Simulation summary

## K (space group Im-3m, cubic), +2% biaxial strain in the (001) plane, other dimensions held
optPBE-vdW results
ρ_0λ within the basal plane: 22.38 10⁻¹⁶ Ω m²
ρλ figure of merit for c-axis transport: 22.48 10⁻¹⁶ Ω m²
strain energy: 1.326 meV atom⁻¹
mean in-plane normal stress in the tension-positive convention: 0.150 GPa

## In2Ga2AlP5 (space group I-4m2, tetragonal)
DFT (r2SCAN) results
calculated E_g^dir: 1.801 eV

## Y2InN (space group P63/mmc, hexagonal)
AM05 results
calculated bandgap: 0.00 eV

## MoN (space group P63/mmc)
hybrid DFT (HSE06) results
remark: without LO-TO splitting
highest-frequency Γ mode without LO–TO splitting: 641 cm-1

## AlB5N6 (space group P3m1, trigonal)
hybrid DFT (HSE06) results
calculated E_g^dir: 6.406 eV

## SbS2 (space group C2, monoclinic)
rVV10 results
minimum optical phonon frequency ω_min at the Γ point (imaginary modes negative): 11.78 cm-1

## Cd5ZnSe6 (space group P3m1, trigonal), on the lattice of Cd5ZnS6
hybrid DFT (HSE06) results
calculated bandgap: 1.83 eV

## orthorhombic tridymite (SiO2) (space group C2221, orthorhombic), +0.5% biaxial strain in the (001) plane
r²SCAN+rVV10 results
average volume per atom: 14.4 Å^3/atom
experimental value: unstrained SiO2 (C2221): volume 15.08 Å³/atom (diffraction)